Simulation summary

Formula & Space group & System & Theory & Volume [Å³ per atom] & experiment \\
\hline
cubic zirconium nitride & - & - & GGA-PBE & 12 & volume 11.99 Å³/atom (diffraction) \\
wurtzite-derived β-copper gallium oxide & - & under biaxial strain of -1.5% in the (100) plane & GGA-PBEsol & 12 & unstrained CuGaO2 (Pna21): volume 11.90 Å³/atom (293 K, diffraction) \\
BaGeF6 & R-3m & +1.6% biaxial strain in the (0001) plane & MACE-MPA-0 (machine-learned potential) & 15 & unstrained BaGeF6 (R-3m): volume 13.63 Å³/atom (diffraction) \\
BaHfO2 & R3m & - & MACE-MPA-0 (machine-learned potential) & 20 & - \\